Simulation summary

LDA gives Mo2AlRh (P4/mmm) a cell volume per atom of 14.3 A^3/atom.
r²SCAN predicts that ordered Mg0.5Hg0.5S0.25Se0.75 (P3m1) (-3% (10-10) biaxial strain) has a cell volume per atom of 26.3 A^3/atom.
PET-OMat-S (machine-learned potential) predicts that YIrAl2 (Cmcm) has a cell volume per atom of 19.1 A^3/atom.
PET-MAD-S 1.6 (machine-learned potential) predicts that CsAuF5 (C2/m) has a cell volume per atom of 18.1 A^3/atom.
MACE-MPA-0+D3(BJ) (machine-learned potential) gives Ba2MgSeO6 (Fm-3m) a cell volume per atom of 12.8 A^3/atom.
r2SCAN+rVV10 gives LaNiO3 (Imma) a cell volume per atom of 11.0 A^3/atom. Measurements on LaNiO3 (R-3c) find a volume of 11.25 Å³/atom (diffraction).
AM05 gives BaHN (I4mm) a cell volume per atom of 17.2 A^3/atom.
SevenNet-0 (machine-learned potential) gives ordered Ta0.75Nb0.25CoSi (P-43m) a cell volume per atom of 14.9 A^3/atom.
r²SCAN predicts that CsScS2 (C2/c) has a cell volume per atom of 36.2 A^3/atom.
HSE predicts that MoIr5 (Cmmm) (at 16 GPa) has a cell volume per atom of 13.6 A^3/atom.
r2SCAN+SOC predicts that HfCu2 (P6/mmm) has a cell volume per atom of 14.8 A^3/atom.
r²SCAN gives strontium selenide (SrSe) (R3m) a cell volume per atom of 31.2 A^3/atom. In the lab, SrSe (Fm-3m) shows a volume of 30.23 Å³/atom (diffraction).